DFT results

compound & symmetry & case & observed & functional & remark & result \\
\hline
LaScCu2O4 & P-3m1 & - & - & SCAN & - & E_f -2.5 eV per atom \\
monoclinic Li4CdN2 & #12 & - & - & HSE06 & doubtful & effective mass of electrons 0.56 m_e \\
Hf5TaAlC3 & P3m1 & - & - & MACE-MPA-0 (machine-learned potential) & - & lowest Γ-point phonon frequency excluding acoustic modes (imaginary reported as negative) -52.17 cm^-1 \\
hexagonal DyFe3B2 & #191 & [11-20]–[0001] shear strain: +6.75% & - & HSE06 & doubtful: a reported test of magnetic order or of stability may not show what is said of it & total magnetic moment per atom 1.9 μB per atom \\
orthorhombic B4NP2As & #25 & - & - & rev-vdW-DF2 & - & lowest Γ-point phonon frequency excluding acoustic modes (imaginary reported as negative) -111.5 cm^-1 \\
CuTa2Sb3 & P-4m2 & - & - & HSE06 & - & mean density of states in a window of roughly ±0.2 eV centred on EF 0.455 states/eV per atom \\
orthorhombic Ga5P2AsSb2 & #44 & - & - & r2SCAN & - & E_f -0.3 eV per atom \\
V5Co & Cmmm & - & - & PET-OMat-S (machine-learned potential) & - & lowest Γ-point phonon frequency excluding acoustic modes (imaginary reported as negative) 144.9 cm^-1 \\
K2ZrCl4Br2 & I4/m & - & - & PBEsol & - & bulk modulus B 11 GPa \\
monoclinic SrTi3O7 & #11 & +2% uniaxial deformation along [100] & - & r2SCANh & - & calculated min. direct gap 4.075 eV \\
orthorhombic Mn5Ni & #38 & - & - & WC & doubtful: it includes the strain energy of another functional's geometry & E_f 0.0 eV per atom \\
monoclinic C6H10O6 & #5 & 4 GPa & - & GW (G0W0@HSE06) & - & calculated min. direct gap 8.100 eV \\
NiAs-type baria & #194 & (11-20) biaxial strain, ε = -2.4% & unstrained BaO (NaCl type, Fm-3m): smallest direct gap = 3.98 eV (single crystal, 2 K, direct gap at X point) & r2SCAN+rVV10 & - & calculated min. direct gap 2.803 eV \\
VI3 (vanadium(III) iodide) & - & nanosheet & - & r2SCAN+rVV10 & - & total magnetic moment per atom 0.5 μB per atom \\
NbMo & Pm-3m & - & - & r2SCAN & without LO-TO splitting & maximum zone-center phonon frequency (no LO-TO splitting) 256 cm^-1 \\
cubic Ru2FeAl & #225 & (110) biaxial strain, ε = -1.6% & - & LDA & not the ground state & calculated VBM–CBM gap 0.0 eV \\
As2SSe2 & C2/m & at 2 GPa & - & rev-vdW-DF2 & doubtful & effective mass of electrons 0.12 m_e \\
VWB4 & Pmma & - & - & HSE12s & - & mean density of states in a window of roughly ±0.4 eV centred on EF 0.314 states/eV per atom \\
tetragonal LuNiSi & #109 & constrained to the CeNiSi lattice & - & r2SCAN & - & mean density of states in a window of roughly ±0.2 eV centred on EF 0.601 states/eV per atom; Hill-averaged shear modulus GH 45.12 GPa; Hill-averaged Young's modulus 114.5 GPa; elastic tensor component C11 140.9 GPa; elastic tensor component C12 37.42 GPa; elastic tensor component C13 58.77 GPa \\
cubic Cs2LiInCl6 & #225 & - & - & PBEsol & - & Hill-averaged shear modulus GH 13.54 GPa; Hill-averaged Young's modulus 34.36 GPa; elastic tensor component C11 39.13 GPa; elastic tensor component C12 17.51 GPa; elastic tensor component C44 15.75 GPa \\
AgSb2PSe2 & I-4m2 & on the lattice of AgIn2PSe2 & - & r2SCAN & - & mean nearest-neighbor separation 2.573 Å; average distance from the Sb site to its 4 nearest neighbors 2.661 Å \\
TiWSe4 & P2/m & - & - & r2SCAN+rVV10 & - & density 7.167 g/cm^3; mean nearest-neighbor separation 2.541 Å; a 5.929 Å; unit-cell edge length b 3.429 Å; length of lattice vector c 6.241 Å; angle β between the conventional lattice vectors a and c 90.04 deg \\
tetragonal AuCu2Mg & #119 & - & - & HSE06 & - & E_f -0.2 eV per atom \\
ZrNi4S4 & I-42m & - & - & HSE06 & - & mean density of states in a window of roughly ±0.2 eV centred on EF 0.595 states/eV per atom \\
hexagonal NiSe2 (nickel diselenide) & #186 & - & - & mTASK & - & mean density of states in a window of roughly ±0.2 eV centred on EF 0.379 states/eV per atom \\
tetragonal USb2 (uranium diantimonide) & #129 & - & ordered moment = 1.88 μB (for U) & HSE06 & not the ground state & mean density of states in a window of roughly ±0.2 eV centred on EF 0.301 states/eV per atom; maximum site-projected spin moment 1.992 μB \\
tetragonal Ba2ScTaO6 & #123 & -0.5% uniaxial deformation along [001] & - & PBEsol & - & atomic volume 14 A^3/atom \\
rhombohedral Ti2IrGa3 & #166 & - & - & PBEsol & - & atomic volume 15 A^3/atom \\
monoclinic MgV2O2F8 & #12 & - & - & rev-vdW-DF2 & - & calculated min. direct gap 3.206 eV \\
tetragonal Ca2ZrTiO6 & #123 & - & - & LDA+U & - & atomic volume 12 A^3/atom \\
orthorhombic Mg2Si3 & #58 & - & - & PBEsol & - & E_f 0.2 eV per atom \\
tetragonal LaYAgAl & #99 & - & - & PET-OMat-S (machine-learned potential) & without LO-TO splitting & maximum zone-center phonon frequency (no LO-TO splitting) 216 cm^-1 \\